Within PBEsol+D3(BJ), Ga2BP3 (space group Imm2) (under biaxial strain of -1.5% in the (001) plane) is found to have a hole effective mass mh* harmonically averaged over directions of 0.246 m_0.
ScGa2AlN4 (space group Pm) was studied in DFT-LDA, where its hole effective mass mh* harmonically averaged over directions equals 2.490 m_0.
lithium manganese(II) phosphate (space group Pnma) (-1.5% uniaxial deformation along [001]) was studied in DFT (PBEsol) (remark: not the ground state), where its hole effective mass mh* harmonically averaged over directions equals 3.099 m_0, its maximum site-projected spin moment equals 4.501 μ_B, its energy relative to the unstrained structure equals 1.244 meV per atom and its σ_uniaxial (tensile > 0) equals -2.202 GPa. When unstrained LiMnPO4 (Pnma) is measured, the ordered moment is 4.29 μB (for Mn).
TiGeSi2O8 (space group Immm) (under biaxial strain of -2% in the (100) plane) was studied in r2SCAN meta-GGA, where its hole effective mass mh* harmonically averaged over directions equals 1.358 m_0, its energy relative to the unstrained structure equals 11.59 meV per atom and its average in-plane stress (σxx + σyy)/2 (tensile > 0) equals -10.36 GPa.